Computed values

formula & space group & expt. & functional & calculated smallest direct gap [eV] \\
\hline
titanium dioxide (TiO2) & P42/nmc, tetragonal & TiO2 (anatase, I41/amd): smallest direct gap 3.98 eV (experiment quoted from earlier work) & PBEsol & 2.501 \\